First-principles data

We ran mTASK on caesium lead iodide (Cmcm) (+1.6% biaxial strain in the (001) plane) and found that its calculated band gap is 3.82 eV.

When CoSc$_2$O (R-3m) (-3% uniaxial strain along [0001]) is calculated with hybrid DFT (HSE06), the calculated band gap is 0.00 eV.

We ran vdW-DF2 on ilmenite nickel titanium oxide (+2% uniaxial strain along [0001]) and found that its calculated band gap is 1.06 eV.

We ran DSH on KRbLa$_2$O$_4$ (P-6m2) and found that its calculated band gap is 6.53 eV.

When Ti$_2$Nb$_2$IrCu (P4/mmm) (on the lattice of Zr2Ti2IrCu) is calculated with r2SCAN-L, the calculated band gap is 0.00 eV.

When Ga$_2$AlAsP$_2$ (C222$_1$) is calculated with HSE06@PBE, the calculated band gap is 2.14 eV.

We ran DFT (LDA) on Ag2CuAl4 (R3m) (-3% biaxial strain in the (0001) plane) and found that its calculated band gap is 0.00 eV.

When Y8CoAg2 (C2/m) (+0.75% uniaxial strain along [001]) is calculated with DFT-PBEsol, the calculated band gap is 0.00 eV.

We ran DD-RSH-CAM on magnesium ditantalate (P4$_2$/mnm) and found that its calculated band gap is 5.45 eV. As measured, MgTa2O6 (P42/mnm) has an optical gap of 4.28 eV (at an unstated temperature, from the absorption edge in transmission, on a single crystal).

When PICl6 (P-421m) (at 2 GPa) is calculated with DD-RSH-CAM, the calculated band gap is 4.85 eV.

When InAl$_5$P$_3$Sb$_3$ (P3m1) (+0.8% biaxial strain in the (0001) plane) is calculated with hybrid DFT (HSE06), the calculated band gap is 0.28 eV.

When Y$_3$PdNiCuSi$_3$ (P-6) (+2.4% biaxial strain in the (0001) plane) is calculated with WC, the calculated band gap is 0.00 eV.

When Cd$_5$Zn$_2$Se$_7$ (R3m) (+1% biaxial strain in the (0001) plane) is calculated with hybrid DFT (HSE06), the calculated band gap is 1.59 eV.

We ran AM05 on WIr (Cmmm) and found that its calculated band gap is 0.00 eV.

When HfZrB$_4$ (P6/mmm) (-3% biaxial strain in the (10-10) plane) is calculated with r2SCAN+D3(BJ)-ATM, the calculated band gap is 0.00 eV.

We ran DD-RSH-CAM on hafnium orthosilicate (F-43m) (-2.4% uniaxial strain along [110]) and found that its calculated band gap is 9.46 eV. When unstrained HfSiO4 (amorphous) is measured, the band gap is 6.0 eV.

We ran DD-r2SCANH on C24H12B2N4S4 (P-1) (at 1 GPa) (remark: doubtful: the k-mesh, or the interpolation on it, may be too coarse) and found that its calculated band gap is 1.39 eV.

When sigma-Ta$_2$Al is calculated with DFT (r2SCAN), the calculated band gap is 0.00 eV. In the lab, it shows a band gap of 0 eV (metallic, no gap).

When zirconium(IV) molybdate (P-3m1) is calculated with SCAN+rVV10, the calculated band gap is 3.57 eV.

When germanium carbide (P6$_3$/mmc) (-2.4% uniaxial strain along [0001]) is calculated with HSEsol, the calculated band gap is 0.80 eV.

We ran hybrid DFT (HSE06) on InGaPAs (Pmm2) (-1.6% biaxial strain in the (001) plane) and found that its calculated band gap is 1.18 eV.

We ran hybrid DFT (HSE06) on Be2Hf (P6/mmm) and found that its calculated band gap is 0.00 eV.

We ran WC on CsRbNiBr5 (Imm2) and found that its calculated band gap is 0.41 eV.

We ran DD-PBE0 on Ga5Al3Sb8 (Amm2) and found that its calculated band gap is 0.68 eV.